formula	symmetry	experimental value	functional	incompressibility [GPa]
SrMgAl	No. 74	-	DFT (r2SCAN)	37
TiV(PO4)2	No. 1	-	r2SCAN+U	142
CrSiS3	No. 148	-	r2SCAN+rVV10	43
HoPtAl	No. 62	-	DFT (r2SCAN)	126
Y3Ag	P4/mmm	-	DFT (r2SCAN)	49
MgGa4	Imma	-	DFT (r2SCAN)	58
Ag2SiSe3	No. 9	-	r2SCAN+rVV10	41
Ca2MgGeN	No. 123	-	DFT (r2SCAN)	67
AgFeGe2O6	C2/c	-	r2SCAN+U	113
TaNb2Sb	No. 40	-	DFT (r2SCAN)	187
K2Mo3As3	No. 187	-	r2SCAN+rVV10	44
ε-TiH2	I4/mmm	bulk modulus 146 GPa (powder, synchrotron X-ray diffraction in a diamond anvil cell to 34 GPa)	DFT (r2SCAN)	149
AgPd4Se8	No. 216	-	DFT (r2SCAN)	56
Mo2RhIr5	No. 38	-	DFT (r2SCAN)	355
Y3ScRu8	R3m	-	DFT (r2SCAN)	172
Sr2Ca2Zn3	No. 166	-	DFT (r2SCAN)	24